Calculated properties

Q: What does DFT-PBEsol give for AlScO3 (C2/m, no. 12) (-1.5% uniaxial strain along [100])?
A: The volume is 11.1 Å³ per atom.
In the lab, unstrained AlScO3 (Pnma) shows a volume of 9.30 Å³/atom (diffraction).

Q: What does DFT-PBE give for ordered Fe3AlSn0.5Si1.5 (P3m1, no. 156)?
A: The volume is 14.2 Å³ per atom.

Q: What does PET-OMAD-S (machine-learned potential) give for CoNiSi4 (R-3m) (-1.5% uniaxial strain along [0001])?
A: The volume is 12.6 Å³ per atom.

Task: estimate the MACE-MPA-0 (machine-learned potential) result for Bi4MnRuBa2 (I-4m2, no. 119) (+1.5% biaxial strain in the (001) plane).
Answer: volume 32.2 Å³ per atom

Q: What does MACE-MPA-0 (machine-learned potential) give for Pt2WSc (Amm2, no. 38)?
A: The volume is 16.6 Å³ per atom.

Task: estimate the PET-OMAD-S (machine-learned potential) result for NbGaCGe (R3m, no. 160).
Answer: volume 16.9 Å³ per atom

Q: What does MACE-MPA-0 (machine-learned potential) give for LaGeAlTiO6 (F-43m, no. 216)?
A: The volume is 11.3 Å³ per atom.

Task: estimate the DFT (LDA) result for TiSi3O8 (P3, no. 143).
Answer: volume 17.4 Å³ per atom